Simulation summary

tetragonal NdTiO₂S (P4/mmm) by PBE → density 5.602 g/cm³, mean distance to the nearest neighbour 2.235 Å, lattice constant a 3.972 Å, lattice constant c 4.812 Å, mean distance from the Nd site to its 12 nearest neighbours 3.016 Å
orthorhombic TlGaPAs (Ima2) by PBEsol → density 6.365 g/cm³, mean distance to the nearest neighbour 2.466 Å, lattice constant a 8.203 Å, lattice constant b 8.212 Å, lattice constant c 11.77 Å
cubic CsPbCl3 (Pm-3m) by r2SCAN → density 4.059 g/cm³, mean distance to the nearest neighbour 3.072 Å, lattice constant a 5.674 Å, mean distance from the Cl site to its 2 nearest neighbours 2.837 Å [experiment: density = 4.168 g/cm³ (cubic perovskite, 323 K, X-ray), a = 5.61 Å (cubic perovskite)]
trigonal In₃NPAs (P3m1) by PBEsol → density 5.667 g/cm³, mean distance to the nearest neighbour 2.365 Å, lattice constant a 3.977 Å, lattice constant c 9.936 Å, mean distance from the In site to its first shell of neighbours 2.427 Å
rhombohedral In₂PN (R3m) by PBEsol → density 5.657 g/cm³, mean distance to the nearest neighbour 2.267 Å, lattice constant a 3.819 Å, lattice constant c 19.14 Å, mean distance from the N site to its 4 nearest neighbours 2.253 Å
alpha-quartz SiO₂ (P3₁21) by PBEsol → density 2.576 g/cm³, mean distance to the nearest neighbour 1.621 Å, lattice constant a 4.960 Å, lattice constant c 5.454 Å, mean distance from the Si site to its 4 nearest neighbours 1.623 Å [experiment: density = 2.66 g/cm³ (quartz (low), X-ray density), a = 4.91, c = 5.41 Å (α-quartz)]
Rb2LiVS4 (Fddd) by r2SCAN → density 2.632 g/cm³, mean distance to the nearest neighbour 2.502 Å, lattice constant a 5.830 Å, lattice constant b 13.23 Å, lattice constant c 23.36 Å, mean distance from the Rb site to its 8 nearest neighbours 3.552 Å [experiment: a = 5.813, b = 13.083, c = 23.164 Å (diffraction, on the paper's own axes)]
L12 AuCu₃ (Pm3̄m), +0.8% biaxial strain in the (001) plane by r2SCAN → density 12.27 g/cm³, mean distance to the nearest neighbour 2.638 Å, shortest distance from Au to its first shell of neighbours 2.638 Å, longest distance from Au to its first shell of neighbours 2.664 Å, strain normal to the (001) plane -1.151 %
orthorhombic Pb₃SnTi₂O₉ (Pmm2) by PBEsol → density 8.369 g/cm³, mean distance to the nearest neighbour 2.029 Å, lattice constant a 3.957 Å, lattice constant b 11.79 Å, lattice constant c 4.167 Å, mean distance from the Sn site to its 6 nearest neighbours 2.052 Å
rhombohedral GaAlO₃ (R3c) by PBE → density 5.120 g/cm³, mean distance to the nearest neighbour 1.901 Å, lattice constant a 4.937 Å, lattice constant c 13.34 Å, mean distance from the Ga site to its 6 nearest neighbours 2.028 Å
cubic ScTiIr₄ (F4̄3m) by PBEsol → density 14.91 g/cm³, mean distance to the nearest neighbour 2.715 Å, lattice constant a 7.267 Å, mean distance from the Sc site to its 16 nearest neighbours 3.046 Å
W2ZrN3 (Immm) by PBEsol → density 13.16 g/cm³, mean distance to the nearest neighbour 2.155 Å, lattice constant a 3.096 Å, lattice constant b 4.404 Å, lattice constant c 9.272 Å, mean distance from the Zr site to its 6 nearest neighbours 2.247 Å
tetragonal CuInTe₂ (P4/mmm) by LDA → density 7.615 g/cm³, mean distance to the nearest neighbour 2.848 Å, lattice constant a 4.074 Å, lattice constant c 5.696 Å, shortest distance from Cu to another atom 2.848 Å [experiment: CuInTe2 (chalcopyrite, I-42d): density = 6.1 g/cm³]
monoclinic MgPb₃ZnTe₅ (Cm) by PBEsol → density 7.189 g/cm³, mean distance to the nearest neighbour 2.845 Å, lattice constant a 15.07 Å, lattice constant b 4.439 Å, lattice constant c 11.16 Å, β of the conventional cell 123.4 °
monoclinic TaVS₅ (Pm) by PBE → density 3.364 g/cm³, mean distance to the nearest neighbour 2.220 Å, lattice constant a 4.789 Å, lattice constant b 4.274 Å, lattice constant c 9.466 Å, β of the conventional cell 92.01 °
orthorhombic ordered Al₀.₃₇₅Ga₀.₆₂₅N (Pmm2) by rev-vdW-DF2 → density 4.282 g/cm³, mean distance to the nearest neighbour 1.836 Å, lattice constant a 3.193 Å, lattice constant b 5.954 Å, lattice constant c 11.05 Å, mean distance from the Ga site to its 3 nearest neighbours 1.857 Å